Calculated properties

crystal; space group; case; method; remark; result; experiment
WS2; Pmn21; -; DFT (LDA); -; density of states within about 0.4 eV of the Fermi level 0.298 states/eV per atom; -
Ga2PAs; P3m1; -; GW (G0W0 from PBE); -; calculated band gap 1.57 eV; Ga2PAs (alloy, F-43m): band gap 2.0 eV (300 K)
Ga3Te2Se; -; nanosheet, +1.5% in-plane biaxial strain; DFT-PBE; -; "mean distance to the nearest neighbour 2.554 Å; height between the outermost atoms 5.250 Å; shortest distance from Se to its first shell of neighbours 2.492 Å; longest distance from Se to its first shell of neighbours 2.574 Å"; -
La2ScAlO6; Fm-3m; -; SCAN; doubtful: it includes the strain energy of another functional's geometry; formation energy -3.76 eV/atom; -
HfZrS4; -; sheet, +1.6% uniaxial strain along a shortest lattice vector; DFT-PBEsol; -; ionization potential 6.32 eV; -
FeCoGeO4; Pnma; -; DFT (r2SCAN); -; largest spin moment on one atom 3.670 μB; -
TiTeO4; Cmmm; -; DFT-PBEsol; -; "density 5.440 g/cm³; mean distance to the nearest neighbour 1.999 Å; lattice constant a 6.806 Å; lattice constant b 6.819 Å; lattice constant c 3.151 Å; mean distance from the Ti site to its 6 nearest neighbours 1.984 Å"; -
TaWCo; P3m1; fixed TaWMo cell; DFT-PBE; -; "density of states within about 0.2 eV of the Fermi level 1.544 states/eV per atom; mean Fermi velocity 2.005 10⁵ m/s; spin polarisation near the Fermi level 11.84 %; largest spin moment on one atom 0.967 μB"; -
Fe4Ni; Fmmm; +1% biaxial strain in the (001) plane; EAM (force field); -; "energy relative to the unstrained cell 2.641 meV/atom; mean in-plane stress, positive in tension 3.664 GPa"; -
Al4AsSb3; P-43m; -; PBE+D3(BJ); -; elastic constant C44 39.47 GPa; -
VMn6SbO12; C2/m; -; PBE+U; -; largest spin moment on one atom 4.040 μB; -
CoCu2; Fm-3m; -; DFT (LDA); -; magnetic moment 0.45 μB/atom; -
Ba3SrZr2Nb2O12; I4mm; -; DFT-PBE; doubtful: it includes the strain energy of another functional's geometry; formation energy -3.16 eV/atom; -
W3MoS8; Pmm2; -1.2% equibiaxial strain in (010); GFN1-xTB (tight binding); -; volume 16.8 Å³/atom; -
CrFeBi2; P-3m1; -; DFT-PBE; -; magnetic moment 1.16 μB/atom; -
Ba2ZnN2; I4/mmm; -; DFT (LDA); doubtful; hole mass (harmonic mean over directions) 0.603 m_e; -